Simulation summary

formula; symmetry; case; theory; remark; result; experiment
Ba₂BeN₂; I4/mmm; -0.75% uniaxial strain along [100]; mBEEF; -; theoretical VBM–CBM gap 1.35 eV; -
VSn; R-3m; on the lattice of SiSn; DFT-PBEsol; -; "DOS within ~0.2 eV of EF 1.378 states/eV per atom; spin polarization P close to the Fermi level 21.46 %; maximum local spin moment 2.192 Bohr magnetons"; -
Al₂Cu₂IrMo₂Ni; P-4m2; -; DFT-PBEsol; -; bulk modulus B 212 GPa; -
ordered Ge₀.₄Sn₀.₆; Imma; -; DFT-PBEsol; without LO-TO splitting; top zone-centre optical mode 226 1/cm; -
ordered MoPtSe₃.₅Te₀.₅; P3m1; -; GFN1-xTB (tight binding); -; atomic volume 19.1 Å³/atom; -
Mg2CdHgZn2Te6; P2; -; MVS; -; electron band mass 0.17 m0; -
TeZn; P6₄22; +1.2% biaxial strain in the (11-20) plane; DD-r2SCANH; -; theoretical VBM–CBM gap 1.36 eV; unstrained TeZn (zincblende, F-43m): band gap 2.28 eV (300 K)
HfNb₂Ru₃; P4/mmm; -; LAK; -; DOS within ~0.2 eV of EF 1.103 states/eV per atom; -
Ta2MoPd; P4/mmm; -; BEEF-vdW; -; lowest zone-centre optic mode frequency (negative when imaginary) 101.5 1/cm; -
HfPt₂Sc₂; P-3m1; -; DFT-r2SCAN; -; "ρ 10.69 g/cc; mean nearest-neighbour distance 2.791 Å; cell parameter a 4.532 Å; lattice constant c 5.752 Å; mean Pt-site bond distance (CN = 11) 2.935 Å"; -
HfNb₇Ta; Cm; -; rev-vdW-DF2; -; DOS within ~0.4 eV of EF 1.393 states/eV per atom; -
Al₂B₃N₅; R3m; -2.25% biaxial strain in the (0001) plane; DFT-r2SCAN; -; "cell parameter a 2.725 Å; lattice constant c 34.40 Å; ρ 3.522 g/cc; mean nearest-neighbour distance 1.612 Å; shortest B–neighbor distance in the first coordination shell 1.520 Å; largest B–ligand distance in the first coordination shell 1.662 Å"; -
KNaYScSe4; P2/m; -; DFT-PBEsol; -; "S-wave velocity of the polycrystalline material 2.489 km s⁻¹; θD^el 279.1 K"; -
ordered Mg₀.₂₅Cd₀.₇₅S; P3m1; -; evGW0@r2SCAN; -; theoretical Eg^dir 2.774 eV; -
BrPTe; P3m1; -; r2SCAN+D4; -; directionally averaged hole effective mass (harmonic mean) 0.651 m0; -
Ir₂MnTa; P4/mmm; -; TASK; -; net magnetic moment μ 0.85 Bohr magnetons per atom; -
VW₂; I4/mmm; -; DFT-r2SCAN; -; atomic volume 14.9 Å³/atom; -
CuPtRh₂; I-4m2; -; DFT-PBEsol; -; "elastic stiffness constant C13 201.3 GPa; elastic stiffness constant C33 375.6 GPa; elastic stiffness constant C44 137.9 GPa; directionally averaged bare plasma frequency 4.940 eV; in-plane Drude plasma frequency 5.601 eV; ωp ∥ c 3.235 eV"; -
BaCdO₆RuSr; Cm; -; DFT-HSE06; -; "maximum local spin moment 1.168 Bohr magnetons; Sr₂RuCdO₆–Ba₂RuCdO₆ mixing energy (C2/m endmembers as reference) 4.760 meV per atom"; -
Ag₇Ba₄Cu; Fmm2; -; DFT-PBEsol; -; bulk modulus B 40 GPa; -
ordered SrZn₀.₇₅Hg₀.₂₅As; P1; -; DFT-PBEsol; -; lowest zone-centre optic mode frequency (negative when imaginary) 41.62 1/cm; -
HfPd2Al; I4/mmm; -; TASK; -; DOS within ~0.4 eV of EF 0.471 states/eV per atom; -
Ca3WO6; P21/c; -; DFT-PBEsol; -; theoretical Eg^dir 3.410 eV; -
SeZn; -; +3% uniaxial strain along [001]; DFT-r2SCAN; without LO-TO splitting; top zone-centre optical mode 203 1/cm; unstrained SeZn (zincblende, F-43m): highest zone-centre phonon 207 cm⁻¹ (Raman scattering)